First-principles data

We ran r2SCAN on CaAg2 in Imma, #74 and found that its V/N is 23 Å^3/atom. In the lab, it shows a volume of 23.05 Å³/atom (diffraction).

We ran r2SCAN on Na3VO4 in R3c and found that its V/N is 14 Å^3/atom.

We ran r²SCAN+rVV10 on KRh2Sb2 in I4/mmm and found that its V/N is 25 Å^3/atom.

We ran r²SCAN+rVV10 on Ba3Al2Si2H4 in R-3m, #166 and found that its V/N is 21 Å^3/atom.

We ran r2SCAN on Ca2PbBi2O9 in R-3, #148 and found that its V/N is 14 Å^3/atom.

When Mn5Fe13Ga7Ge3 in Pmm2 is calculated with r2SCAN, the V/N is 13 Å^3/atom.

We ran r²SCAN+rVV10 on SnSiS3 in Pnma and found that its V/N is 24 Å^3/atom.

When rutile SnO2 in P4_2/mnm, #136 is calculated with r²SCAN+rVV10, the V/N is 12 Å^3/atom. In experiments on it, the volume is 11.92 Å³/atom (diffraction).

We ran r2SCAN on ThOF2 in P63/mmc and found that its V/N is 13 Å^3/atom.

When ZnGa2HfN4 in P3m1, #156 is calculated with HSE06, the V/N is 12 Å^3/atom.

We ran r2SCAN on TiGeTe in P4/nmm, #129 and found that its V/N is 22 Å^3/atom.

We ran r²SCAN+rVV10 on BaIrBe in P4/nmm, #129 and found that its V/N is 22 Å^3/atom.

When Pr2Y2O4S3 in Amm2 is calculated with r2SCAN, the V/N is 18 Å^3/atom.

When Ba3LaBi3 in R3c (no spin) is calculated with PBE, the V/N is 41 Å^3/atom.

When TlCdAsS3 in Pmn2_1, #31 is calculated with r²SCAN+rVV10, the V/N is 27 Å^3/atom.

When Er2Pt in Fm-3m, #225 is calculated with r2SCAN, the V/N is 26 Å^3/atom. Experiment gives Er2Pt (Pnma) a volume of 23.92 Å³/atom (diffraction).

When Sr2CeO4 in Pbam, #55 is calculated with r2SCAN, the V/N is 16 Å^3/atom.

When K3VO4 in Pnma, #62 is calculated with r2SCAN, the V/N is 18 Å^3/atom. In experiments on K3VO4 (I-42m), the volume is 17.82 Å³/atom (diffraction).

When Sc2Rh3Ir in P6_3/mmc, #194 is calculated with r2SCAN, the V/N is 16 Å^3/atom.

We ran vdW-DF3-opt2 on HgW2Te4 in Pm, #6 and found that its V/N is 28 Å^3/atom.

When Pb5Cr2V2O16 in C2, #5 is calculated with r²SCAN+rVV10, the V/N is 15 Å^3/atom.

We ran r2SCAN on Li4CaCdO4 in P2/m, #10 and found that its V/N is 10 Å^3/atom.

We ran r2SCAN on LaRhAs in P6_3/mmc, #194 and found that its V/N is 22 Å^3/atom. In experiments on LaRhAs (I41md), the volume is 21.84 Å³/atom (diffraction).

We ran r2SCAN on PdBi in P6_3/mmc, #194 and found that its V/N is 23 Å^3/atom. In the lab, it shows a volume of 22.04 Å³/atom (diffraction).